Crystal, Space group, Case, Method, Remark, Result, lab value
orthorhombic ordered W0.75Mo0.25Ta2, #71, at p = 8 GPa, EAM (force field), -, average volume per atom 16.6 Å3/atom, -
KLuPo2, P63/mmc, -, PET-MAD-S 1.6 (machine-learned potential), -, formation energy per atom -1.30 eV per atom, -
tetragonal Th4N4BrF3, #107, -, EV93, -, "relative permittivity εr (electronic contribution, averaged over directions) 5.253; static refractive index n(0) averaged over directions 2.292; signed birefringence (nε − nω) -0.251", -
tetragonal LuFeNO, #123, -, WC, -, D(E) averaged from about 0.2 eV below to about 0.2 eV above EF 0.677 states/eV per atom; Fermi-surface average of vF 2.429 10⁵ m/s; spin polarization near the Fermi level -74.63 %; highest spin moment of any atom 3.389 μ_B, -
VB, Pnma, -, PET-OMat-S (machine-learned potential), -, average volume per atom 9.1 Å3/atom, VB (Cmcm): volume 9.43 Å³/atom (diffraction)
Al4InNPAs3, Cm, -, PBEsol, -, lowest zone-centre optic mode frequency (negative when imaginary) 73.12 cm⁻¹, -
cubic La3AlO, #221, -, PET-OMAD-S (machine-learned potential), -, lowest zone-centre optic mode frequency (negative when imaginary) 54.03 cm⁻¹, -
orthorhombic Pb3CdTe2S2, #47, -, r²SCAN, doubtful, hole effective mass (harmonic mean over directions) 0.087 m0, -
monoclinic Cs3KAuI2Cl, #6, in the Cs3RbAuI2Cl lattice, rev-vdW-DF2, -, theoretical lowest direct band-gap energy E_dir 3.339 eV, -
monoclinic SrOBr, #12, -, HSE06+D3, -, lowest zone-centre optic mode frequency (negative when imaginary) 58.39 cm⁻¹, -
monoclinic ordered In0.625Al0.375Sb, #8, -, PBEsol, -, formation energy per atom -0.08 eV per atom, -
ZrRu2Si, Fm-3m, -, LC-ωPBE, -, theoretical lowest direct band-gap energy E_dir 5.116 eV, -
cubic Cs2CaCdBr6, #225, -, PET-MAD-S 1.6 (machine-learned potential), -, B0 23 GPa, -
monoclinic AlBN2, #7, +0.5% uniaxial strain parallel to [001], r²SCAN+rVV10, -, unit-cell parameter a 3.116 angstrom; unit-cell parameter b 5.567 angstrom; c-axis lattice parameter 4.773 angstrom; density 3.052 g/cm³; average nearest-neighbour interatomic distance 1.568 angstrom; distance from aluminum to the closest atom in its first coordination shell 1.835 angstrom, -
hexagonal HfVSe2Te2, #187, -, rVV10, -, average volume per atom 25.9 Å3/atom, -
trigonal Sc2C (discandium carbide), #164, -, LDA, -, lowest zone-centre optic mode frequency (negative when imaginary) 214.9 cm⁻¹, -